First-principles data

## magnesium orthosilicate (space group No. 164)
r2SCAN results
shear elastic modulus: 74 GPa
modulus of elasticity: 186 GPa
observed: Mg2SiO4 (Pnma): Young's modulus = 198 GPa (296 K, from the bulk modulus and Poisson's ratio measured by Chung); Mg2SiO4 (gamma): shear modulus = 119 GPa

## zinc-blende cadmium sulfide (space group No. 216)
r²SCAN+rVV10 results
electron density-of-states effective mass: 0.16 m₀
hole density-of-states effective mass: 2.31 m₀
lightest principal electron mass: 0.16 m₀
m*e along the heaviest axis: 0.16 m₀
energy separation between the CBM and the opposite-spin conduction band edge: 0.00 eV
smallest energy separation to the next band among states near the valence band maximum: 0.00 eV
observed: CdS (phase not stated): electron mass = 0.2 m_e (isotropic)